DFT results

[a learned potential, on a structure that the potential relaxed and DFT didn't] Pb2TiReO6 in C2/m, No. 12: volume by a learned potential, on a structure that it relaxed and DFT didn't = 12.28 Å³ per atom, formation energy by a learned potential, on a structure that it relaxed and DFT didn't = -1.863 eV per atom, energy above rivals by a learned potential, on a structure that it relaxed and DFT didn't = 71 meV per atom
[a learned potential, on a structure that the potential relaxed and DFT didn't] Na6Ge2O7 in R-3, No. 148: volume by a learned potential, on a structure that it relaxed and DFT didn't = 15.54 Å³ per atom, formation energy by a learned potential, on a structure that it relaxed and DFT didn't = -1.960 eV per atom, energy above rivals by a learned potential, on a structure that it relaxed and DFT didn't = 57 meV per atom
[a learned potential, on a structure that the potential relaxed and DFT didn't] Na6Si2O7 in P-1, No. 2: volume by a learned potential, on a structure that it relaxed and DFT didn't = 12.87 Å³ per atom, formation energy by a learned potential, on a structure that it relaxed and DFT didn't = -2.435 eV per atom, energy above rivals by a learned potential, on a structure that it relaxed and DFT didn't = 64 meV per atom [lab value: Na6Si2O7 (phase not stated): formation enthalpy = -3583 kJ/mol (298 K)]
[a learned potential, on a structure that the potential relaxed and DFT didn't] K2W3Mo3Te6 in Pm: volume by a learned potential, on a structure that it relaxed and DFT didn't = 38.09 Å³ per atom, formation energy by a learned potential, on a structure that it relaxed and DFT didn't = -0.343 eV per atom, energy above rivals by a learned potential, on a structure that it relaxed and DFT didn't = 102 meV per atom
[a learned potential, on a structure that the potential relaxed and DFT didn't] Li4Ni3GaGe2 in R3m, No. 160: volume by a learned potential, on a structure that it relaxed and DFT didn't = 12.17 Å³ per atom, formation energy by a learned potential, on a structure that it relaxed and DFT didn't = -0.342 eV per atom, energy above rivals by a learned potential, on a structure that it relaxed and DFT didn't = 63 meV per atom
[a learned potential, on a structure that the potential relaxed and DFT didn't] TlCu2C3N3 in Cm, No. 8: volume by a learned potential, on a structure that it relaxed and DFT didn't = 17.61 Å³ per atom, formation energy by a learned potential, on a structure that it relaxed and DFT didn't = 0.358 eV per atom, energy above rivals by a learned potential, on a structure that it relaxed and DFT didn't = 372 meV per atom
[a learned potential, on a structure that the potential relaxed and DFT didn't] LuFe2Ga4 in I4/mmm: volume by a learned potential, on a structure that it relaxed and DFT didn't = 15.20 Å³ per atom, formation energy by a learned potential, on a structure that it relaxed and DFT didn't = -0.302 eV per atom, energy above rivals by a learned potential, on a structure that it relaxed and DFT didn't = 105 meV per atom
[a learned potential, on a structure that the potential relaxed and DFT didn't] Na7Mn2Cl8F3 in R-3m: volume by a learned potential, on a structure that it relaxed and DFT didn't = 20.12 Å³ per atom, formation energy by a learned potential, on a structure that it relaxed and DFT didn't = -2.234 eV per atom, energy above rivals by a learned potential, on a structure that it relaxed and DFT didn't = 60 meV per atom
[a learned potential, on a structure that the potential relaxed and DFT didn't] BaCoN in Cmcm, No. 63: volume by a learned potential, on a structure that it relaxed and DFT didn't = 20.87 Å³ per atom, formation energy by a learned potential, on a structure that it relaxed and DFT didn't = -0.440 eV per atom, energy above rivals by a learned potential, on a structure that it relaxed and DFT didn't = 28 meV per atom
[a learned potential, on a structure that the potential relaxed and DFT didn't] Ba2MnS3 in C2221: volume by a learned potential, on a structure that it relaxed and DFT didn't = 27.52 Å³ per atom, formation energy by a learned potential, on a structure that it relaxed and DFT didn't = -2.005 eV per atom, energy above rivals by a learned potential, on a structure that it relaxed and DFT didn't = 41 meV per atom [lab value: Ba2MnS3 (Pnma): volume = 26.93 Å³/atom (diffraction)]
[a learned potential, on a structure that the potential relaxed and DFT didn't] NaMnF3 in R3: volume by a learned potential, on a structure that it relaxed and DFT didn't = 13.08 Å³ per atom, formation energy by a learned potential, on a structure that it relaxed and DFT didn't = -2.972 eV per atom, energy above rivals by a learned potential, on a structure that it relaxed and DFT didn't = 28 meV per atom [lab value: NaMnF3 (Pnma): volume = 12.76 Å³/atom (diffraction)]
[a learned potential, on a structure that the potential relaxed and DFT didn't] Li10MoSi3O14 in P1, No. 1: volume by a learned potential, on a structure that it relaxed and DFT didn't = 10.08 Å³ per atom, formation energy by a learned potential, on a structure that it relaxed and DFT didn't = -2.653 eV per atom, energy above rivals by a learned potential, on a structure that it relaxed and DFT didn't = 15 meV per atom